First-principles data

| formula | space group | system | functional | cell volume per atom [Å^3/atom] | measured |
|---|---|---|---|---|---|
| NiCo3Si8 | C2/m | biaxial ε∥ = -0.5%, (001) plane | GFN1-xTB (tight binding) | 13.8 | - |
| SnLi8O6 | R-3 | - | PBEsol | 8.8 | volume 8.77 Å³/atom (diffraction) |
| Cu6MoNb | P-6m2 | P = 2 GPa | PBEsol | 12.7 | - |
| GaAgOS | R3m | - | MACE-MPA-0 (machine-learned potential) | 14.8 | - |